Calculated properties

formula, space group, case, theory, result, expt.
rhombohedral V2NbO7, R-3m, -, DFT (r2SCAN), crystal density 2.70 g/cm^3; ΔE vs. competing phases 35 meV atom⁻¹; cohesive energy E_c 6.23 eV/atom; DOS at E_F 0.22 per eV per atom, -
Hg4B6O11, Cm, -, r²SCAN+rVV10, volume 12.3 Å³/atom, -
rhombohedral ordered Cs0.5Rb0.5H, R-3m, start: HSE06, derived from G₀W₀@HSE06, E_g(G0W0) − E_g(HSE06) 1.80 eV, -
monoclinic Fe2F5, C2, transition: Curie, "r²SCAN+U fit to orders, mean field", Curie temperature T_C in the mean-field approximation (energy-mapping method) 159 K, -
cubic VMnSr2O6, Fm-3m, -, r²SCAN+U, computed energy band gap 0.00 eV, -
tetragonal BeH2, I-42d, -, DFT (r2SCAN), total magnetic moment per atom 0.00 Bohr magnetons per atom, -
orthorhombic Pt2DySi, Pnma, -, DFT-PBE, crystal density 13.64 g/cm^3; ΔE vs. competing phases -36 meV atom⁻¹; DOS at E_F 0.39 per eV per atom, -
tetragonal BeCo2, I4/mcm, "u: 7.4, double counting: fixed, kelvin: 600", "PBEsol+DMFT at 600 K with U = 7.4 eV and a fixed double counting, paramagnetic", energy gap from paramagnetic DMFT 0.0 eV; ratio of the DMFT effective mass to the band mass 2.1; Sommerfeld coefficient γ per formula unit from DMFT 55.5 mJ/(mol K²); largest long-lived local moment of the paramagnet along a single axis from dynamical mean-field theory 0.6 μB; highest DMFT-calculated instantaneous local moment along the quantization axis 1.50 μB, -
monoclinic PdFeOCl3, P2_1/m, -, r²SCAN+U+rVV10, total magnetic moment per atom 0.00 Bohr magnetons per atom, -
monoclinic Be2MgH6, C2/c, -, DFT (r2SCAN), crystal density 1.03 g/cm^3; ΔE vs. competing phases 17 meV atom⁻¹; cohesive energy E_c 2.72 eV/atom, -
gadolinium orthoferrite (FeGdO3), -, -, r²SCAN+U, volume 11.5 Å³/atom, volume = 11.50 Å³/atom (diffraction)
Na4Al2Si4O12(O2), Fmm2, -, DFT (r2SCAN), crystal density 2.40 g/cm^3; ΔE vs. competing phases 80 meV atom⁻¹; cohesive energy E_c 5.59 eV/atom, -
monoclinic Ac2K3Te4I, P2_1/m, -, r²SCAN+rVV10, volume 48.6 Å³/atom, -
Ca2TiSnO6, R3, -, r²SCANh, volume 12.7 Å³/atom, -
triclinic Re3TlTe4Cl2, P-1, -, r²SCAN+rVV10, volume 27.2 Å³/atom, -
monoclinic Ti6K2O12Se, C2/m, -, r²SCAN+rVV10, total magnetic moment per atom 0.00 Bohr magnetons per atom, -